| compound | symmetry | case | functional | remark | result | experimental value |
|---|---|---|---|---|---|---|
| ZnSr<sub>2</sub>Se<sub>2</sub>F<sub>2</sub> | P-4m2, No. 115 | - | DFT (PBEsol) | doubtful: two programs disagree under PBEsol | birefringence (extraordinary less ordinary index) -0.259 | - |
| TiCdLi<sub>2</sub>O<sub>4</sub> | I-4, No. 82 | - | hybrid DFT (HSE06) | - | calculated band gap 4.67 eV | - |
| Hf<sub>3</sub>CO<sub>2</sub> | Immm, No. 71 | +1% equibiaxial strain in (001) | HISS+SOC | - | volume 12.1 Å³ per atom | - |
| CuRuAl<sub>2</sub> | Fm-3m, No. 225 | - | vdW-DF2 | - | calculated band gap 0.00 eV | - |
| InAlS3 | R3m | +1.5% biaxial strain in the (0001) plane | vdW-DF2 | - | energy relative to the unstrained cell 3.804 meV/atom; mean in-plane stress, positive in tension 1.603 GPa | - |
| CuYTe<sub>2</sub> | Cm, No. 8 | - | hybrid DFT (HSE06) | - | calculated band gap 1.27 eV | CuYTe2 (low-temperature trigonal, P-3m1): band gap = 0.6 eV (ceramic) |
| SrCa<sub>2</sub>Br<sub>6</sub> | P-62m, No. 189 | - | DFT (r2SCAN) | - | volume 28.5 Å³ per atom | - |
| Ta<sub>2</sub>Mg<sub>3</sub>CaN<sub>6</sub> | P1, No. 1 | - | DFT (r2SCAN) | - | volume 14.0 Å³ per atom | - |
| Cd<sub>3</sub>MgS<sub>2</sub>Te<sub>2</sub> | Amm2, No. 38 | - | DFT (LDA) | - | volume 28.4 Å³ per atom | - |
| 1T-SnSe<sub>2</sub> | - | +3.38% shear, axes [11-20] and [0001] | r2SCAN+D3(BJ) | - | lowest optical phonon at the zone centre (negative if imaginary) 121.4 cm⁻¹ | - |
| LaRhBiO6 | P312 | - | DFT (PBEsol) | - | density of states within about 0.2 eV of the Fermi level 0.524 states/eV per atom; spin polarisation near the Fermi level -56.20 %; shear modulus (Hill average) 46.95 GPa; Young's modulus (Hill average) 125.7 GPa; elastic constant C11 219.9 GPa; elastic constant C12 122.3 GPa | - |
| PtNi<sub>3</sub>Si<sub>8</sub> | Pm-3m, No. 221 | - | DFT (PBEsol) | - | volume 13.8 Å³ per atom | - |